Task: estimate the PET-OMat-S (machine-learned potential) result for C54 titanium disilicide.
Answer: volume 14.1 Å³/atom
As measured, it has a volume of 14.14 Å³/atom (diffraction).

Q: What does PET-OMAD-S (machine-learned potential) give for GeSi3 in No. 31?
A: The volume is 20.6 Å³/atom.

Q: What does SevenNet-l3i5 (machine-learned potential) give for Hf2GeSiO8 in I-4?
A: The volume is 10.2 Å³/atom.

Task: estimate the MACE-MPA-0+D3(BJ) (machine-learned potential) result for AlIn3N4 in No. 186.
Answer: volume 14.2 Å³/atom